Computed values

Q: What does GGA-PBE give for the O$_{i}^{0}$ defect in O$_2$Ru (P4$_2$/mnm, No. 136) (O-rich limit, 24-atom supercell) (remark: doubtful: it includes the strain energy of another functional's geometry)?
A: The formation energy is 3.53 eV.

Q: What does PET-OMat-S+D3(BJ) (machine-learned potential) give for Hg substituting for Ag in Na3AgO (R-3m) (1 in 7)?
A: The substitution energy is -0.63 eV.

Q: What does GGA-PBEsol give for the W$_{Zr}$ defect in ordered Zr$_{0.5}$Ti$_{0.5}$N (P3m1, No. 156) (substitution level 1/9)?
A: The substitution energy is 2.74 eV.

Task: estimate the GGA-PBE result for the Mg$_{Li}$ defect in AlLi (R$\bar{3}$m, No. 166) (6.25% Mg-doped, under +2% (111) epitaxial strain).
Answer: density of states within about 0.4 eV of the Fermi level 0.210 states/eV per atom

Task: estimate the GGA-PBEsol result for In2SiGeO7 (Cm).
Answer: energy of mixing from In2Ge2O7 and In2Si2O7 in the C2/m structure 3.88 meV/atom

Q: What does PET-OMat-S (machine-learned potential) give for the (100) surface of Sc3AlN4 (I4/mmm) (6.6 Å film)?
A: The surface energy is 1.08 J/m2.

Task: estimate the HSE06@PBE result for ordered LiTa$_{0.5}$Nb$_{0.5}$O$_3$ (R$\bar{3}$, No. 148) (remark: doubtful: the cell's symmetry or starting geometry may have kept it from a lower structure).
Answer: calculated smallest direct gap 4.842 eV

Q: What does BLYP give for Cu substituting for Mg (site 2 of 2) in Mg4ZrN4 (P-43m) (1 in 16) (remark: doubtful: it includes the strain energy of another functional's geometry)?
A: The substitution energy is 2.09 eV.

Task: estimate the GGA-PBEsol result for the Sb$_{Na}^{0}$ defect in MnNaSb (P4/nmm, No. 129) (24-atom simulation cell).
Answer: net spin moment of the cell 0.001 μB and largest spin moment on one atom 3.540 μB

Q: What does HSE give for the (11$\bar{2}$0) surface of InN (8.8-Å-thick slab)?
A: The calculated band gap is 1.17 eV.
In the lab, bulk InN (P63mc) shows a band gap of 0.7 eV (300 K, direct).

Q: What does PET-OMat-S (machine-learned potential) give for In3Al3P2Sb4 (Cm)?
A: The shear modulus (Hill average) is 22.89 GPa, the Young's modulus (Hill average) is 59.02 GPa and the highest zone-centre vibration of the computed cell is 333.3 cm⁻¹.

Task: estimate the GGA-PBE result for the (0001) surface of β-N$_4$Sn$_3$ (8.7-Å-thick slab).
Answer: mean distance to the nearest neighbour 2.031 Å, distance between the film's outermost nuclei 7.702 Å and shortest distance between two atoms 1.973 Å

Q: What does PET-OMat-S (machine-learned potential) give for a neutral Si vacancy (next to 4 Ge, 5 Mo and 1 Si) in WMo3Ge4Si4 (P4mm) (24-atom cell, from the pure elements)?
A: The formation energy is 1.93 eV.

Q: What does GGA-PBEsol give for the (11$\bar{2}$0) surface of ordered Ta$_{0.5}$Nb$_{0.5}$N (P$\bar{6}$m2, No. 187) (8.9-Å-thick slab)?
A: The density of states within about 0.2 eV of the Fermi level is 0.545 states/eV per atom.

Q: What does GGA-PBEsol give for the (110) surface of GaSb (17.3-Å-thick slab)?
A: The surface energy is 0.57 J/m2.

Q: What does HSE give for the (110) surface of coloradoite (HgTe) (14.1-Å-thick slab)?
A: The calculated smallest direct gap is 0.769 eV.
In the lab, bulk HgTe (F-43m) shows a band gap of 0 eV (a semimetal, at an unstated temperature).

Q: What does r²SCAN give for the Sn$_{Hf}$ defect (next to 6 N) in CHf$_4$N$_3$ (Pm$\bar{3}$m, No. 221) (substitution level 1/16)?
A: The lattice constant a is 4.573 Å, the mean distance from the doped site to its 6 nearest neighbours is 2.385 Å and the change in volume per atom is 2.122 %.

Task: estimate the r²SCAN result for the (100) surface of AsCuSiZr (P4/nmm, No. 129) (3.6-Å-thick slab).
Answer: mean distance to the nearest neighbour 2.471 Å, distance between the film's outermost nuclei 2.997 Å and shortest distance between two atoms 2.385 Å

Q: What does r2SCAN+SOC give for the (111) surface of bcc In (6.6-Å-thick slab)?
A: The surface energy is 0.36 J/m2.
Measurements on In (I4/mmm) find a mean surface energy of 0.63 J/m² (generally measured just below the melting point).

Task: estimate the LDA result for the Cd$_{Ca}^{0}$ defect in CaCdO$_2$ (P4/mmm, No. 123) (32-atom simulation cell).
Answer: calculated widest gap near the Fermi level 0.245 eV and calculated gap between filled and empty levels 0.245 eV
As measured, undoped Cd0.5Ca0.5O (alloy, Fm-3m) has an optical gap of 2.83 eV.

Q: What does GGA-PBEsol give for ordered Mg$_{0.75}$Zn$_{0.25}$Se$_{0.75}$S$_{0.25}$ (Amm2, No. 38)?
A: The density is 4.308 g/cm³, the mean distance to the nearest neighbour is 2.487 Å, the lattice constant a is 3.855 Å, the lattice constant b is 10.42 Å, the lattice constant c is 7.820 Å and the mean distance from S to its 6 nearest neighbours is 2.721 Å.

Task: estimate the r²SCAN result for HNaS (P2$_1$/m, No. 11).
Answer: lattice constant a 3.901 Å, lattice constant b 4.436 Å and lattice constant c 5.915 Å
When HNaS (P21/m) is measured, a = 3.916, b = 4.454, c = 5.938 Å (4 K, neutron powder diffraction, on the paper's own axes).

Q: What does GGA-PBEsol give for the (0001) surface of hcp Ni (P6$_3$/mmc, No. 194) (6.0-Å-thick slab)?
A: The mean distance to the nearest neighbour is 2.432 Å, the distance between the film's outermost nuclei is 3.961 Å and the shortest distance between two atoms is 2.432 Å.

Task: estimate the r²SCAN result for the (010) surface of HfO$_4$V (Cmmm, No. 65) (13.2-Å-thick slab).
Answer: density of states within about 0.2 eV of the Fermi level 0.154 states/eV per atom, spin polarisation near the Fermi level 100 % and largest spin moment on one atom 0.883 μB